First-principles data

NiO (nickel monoxide) in R-3m was studied in DFT-PBE, where its maximum local spin moment equals 1.397 Bohr magnetons. Experimentally, it has an ordered moment of 2 μB (rhombohedral, for Ni, neutron diffraction).
Within DFT-PBEsol, Cs1 F4 Ga1 in I-4m2 is found to have a ρ of 3.918 g/cm³.
Within DFT (LDA), Hf1 Nb1 O6 Pb2 in P4/mmm (remark: doubtful: it includes the strain energy of another functional's geometry) is found to have a formation energy per atom of -2.64 eV per atom.
Nb1 Ta1 in Cmmm was studied in DFT-PBE, where its ρ equals 12.46 g/cm³, its mean nearest-neighbor separation equals 2.871 angstrom, its a-axis lattice constant equals 3.315 angstrom, its length of lattice vector b equals 4.695 angstrom, its c-axis lattice parameter equals 4.687 angstrom and its Ta-site bond length averaged over the 8 nearest neighbours equals 2.872 angstrom.
Within HSE06@PBE, a freestanding sheet of InTe (indium(II) telluride) is found to have a computed bandgap of 1.93 eV.
Within SevenNet-0 (machine-learned potential), N6 Nb5 Ta1 in P-6m2 is found to have a B_0 of 310 GPa.
Cd1 Mg2 O6 W1 in Imm2 was studied in DFT-PBEsol, where its electron effective mass equals 0.53 m_e.
Zn2SeTe in P3m1 was studied in DFT-PBEsol (remark: without LO-TO splitting), where its highest-frequency Γ mode without LO–TO splitting equals 212 1/cm.
Within DFT-PBE, Ge1 O8 Si2 Sn1 in C2 (+1.5% (001) biaxial strain) is found to have a volume of 16.7 Å³/atom.
Within DFT-PBE, Cs2 F12 Zn3 Zr1 in R-3m is found to have a computed direct gap E_g,dir of 3.781 eV.
InGaAl4N6 in Cm (-3% biaxial strain in the (010) plane, other dimensions held) was studied in DFT-PBE, where its mean nearest-neighbor separation equals 1.886 angstrom, its shortest In–X distance (X in the first shell) equals 2.060 angstrom and its longest In–neighbour distance in the first coordination sphere equals 2.114 angstrom.
Within revTPSS, Hg1 Pb4 Se1 Te4 in R3m is found to have a hole effective mass (harmonic mean over directions) of 0.761 m_e.
Within LDA (VWN), full-Heusler ZrCo2Sn (remark: doubtful: the smearing may have much effect on the result) is found to have an electronic density of states near the Fermi level (within about 0.2 eV) of 0.773 states/eV per atom, a mean carrier speed at the Fermi energy of 2.198 10⁵ m/s, a DOS spin polarization near E_F of -21.13 % and a maximum local spin moment of 0.870 Bohr magnetons.
SiO2 (silicon dioxide) in C2 (+0.75% (001) biaxial strain) was studied in PET-OMat-S+D3(BJ) (machine-learned potential), where its volume equals 17.3 Å³/atom. As measured, unstrained SiO2 (P3221) has a volume of 12.58 Å³/atom (298 K, diffraction).
B1 lead(II) selenide was studied in DFT-PBEsol, where its formation energy per atom equals -0.54 eV per atom. As measured, it has a formation enthalpy of -100 kJ/mol (clausthalite, 298.15 K).
Within PET-MAD-S 1.6 (machine-learned potential), TiO2 (titania) in Fm-3m (lattice fixed to that of ZrO2) (remark: without LO-TO splitting) is found to have a highest-frequency Γ mode without LO–TO splitting of 452 1/cm. When unstrained TiO2 (P42/mnm) is measured, the highest zone-centre phonon is 828 cm⁻¹ (300 K, polarised Raman).
Within PW91, Mo (molybdenum) in Im-3m is found to have a C44 of 97.32 GPa, a VRH Poisson's ratio of 0.306, an isotropic aggregate V_P of 6.374 km/s, a speed of sound (shear waves, polycrystal) of 3.369 km/s and a Θ_D (elastic) of 447.1 K. Measurements on it find a C44 of 109 GPa (single crystal, 293 K), a Poisson's ratio of 0.293 (bcc, 298 K), a longitudinal speed of sound of 6250 m/s (298 K), a transverse speed of sound of 3505 m/s, or 3.505 km/s (293 K) and a Debye temperature of 380 K (approximate value).
Within DFT-PBEsol, Al1 As6 In6 P1 in Cm (-1% (010) biaxial strain) is found to have an E_strain of 1.788 meV per atom and a half-trace of the in-plane stress tensor (compression negative) of -1.091 GPa.
S2 Se4 Sn3 in C2/m (+0.5% (100) biaxial strain) was studied in PBE+D3(BJ), where its a-axis lattice constant equals 13.50 angstrom, its length of lattice vector b equals 3.801 angstrom, its c-axis lattice parameter equals 8.905 angstrom, its ρ equals 5.512 g/cm³, its mean nearest-neighbor separation equals 2.650 angstrom and its shortest Sn–X distance (X in the first shell) equals 2.598 angstrom.
Within DFT-PBE, S5 Ta1 V1 in I4mm (at 1 GPa) is found to have an electronic density of states near the Fermi level (within about 0.2 eV) of 0.560 states/eV per atom.
In1 N2 Y1 in P-3m1 was studied in PET-OMat-S (machine-learned potential), where its G_VRH equals 93.16 GPa, its Hill-averaged Young's modulus equals 232.8 GPa, its C11 equals 296.4 GPa, its C12 equals 93.12 GPa, its C13 equals 79.29 GPa and its C33 equals 296.7 GPa.
Within PBE+D3(BJ), HfZrSnS6 in P3m1 (+2% biaxial strain in the (0001) plane, other dimensions held) is found to have an electron effective mass of 0.60 m_e.
rock salt tin monotelluride (-2% (110) biaxial strain) was studied in DFT-HSE06, where its computed bandgap equals 0.00 eV. In experiments on unstrained SnTe (NaCl type, Fm-3m), the band gap is 0.18 eV (at L).
TiN (titanium mononitride) in Fm-3m (lattice fixed to that of ZrN) was studied in RPBE+SOC, where its B_0 equals 79 GPa. Experiment gives unstrained TiN (rock salt (B1), Fm-3m) a bulk modulus of 288 GPa.
Within rVV10, Mn1 P2 S6 V1 in C2 is found to have a ρ of 2.995 g/cm³, a mean nearest-neighbor separation of 2.164 angstrom, an a-axis lattice constant of 5.985 angstrom, a length of lattice vector b of 10.38 angstrom, a c-axis lattice parameter of 6.725 angstrom and a lattice angle β of the conventional cell of 107.1 degrees.
Within DFT-PBEsol, CaLaSn6 in P4/mmm (+2% biaxial strain in the (110) plane) is found to have an a-axis lattice constant of 4.736 angstrom, a c-axis lattice parameter of 9.582 angstrom, a ρ of 6.890 g/cm³, a mean nearest-neighbor separation of 3.295 angstrom, a shortest Ca–X distance (X in the first shell) of 3.295 angstrom and a longest Ca–neighbour distance in the first coordination sphere of 3.401 angstrom.
Eu1 Ge2 Zn2 in P4/nmm (applied [110]–[001] shear of +4.5%) was studied in CHGNet 0.3.0 (machine-learned potential), where its E_strain equals 0.583 meV per atom and its shear stress τ equals 0.311 GPa.
Within DFT-PBE, K2 Li1 O6 Os2 in R-3 is found to have a volume of 14.3 Å³/atom.
Within DFT-PBE, Co2P (dicobalt phosphide) in Fm-3m is found to have a ρ of 7.221 g/cm³, a mean nearest-neighbor separation of 2.232 angstrom, an a-axis lattice constant of 5.154 angstrom and a Co-site bond length averaged over the 4 nearest neighbours of 2.232 angstrom. In the lab, Co2P (Pnma) shows a density of 7.55 g/cm³ (theoretical density).
Within SevenNet-0 (machine-learned potential), N5 Ti2 V1 Zr2 in R-3m is found to have a G_VRH of 95.31 GPa, a Hill-averaged Young's modulus of 250.4 GPa, a C11 of 334.9 GPa, a C12 of 152.5 GPa, a C13 of 178.9 GPa and a C33 of 327.8 GPa.
Al3 As4 Ga3 P2 in P3m1 (applied [1-100]–[0001] shear of +2.25%) was studied in GFN1-xTB (tight binding), where its E_strain equals 0.909 meV per atom and its shear stress τ equals 0.577 GPa.
Ge6 Se1 Te5 in Cm (+2% (001) biaxial strain) was studied in SCAN, where its volume equals 26.8 Å³/atom.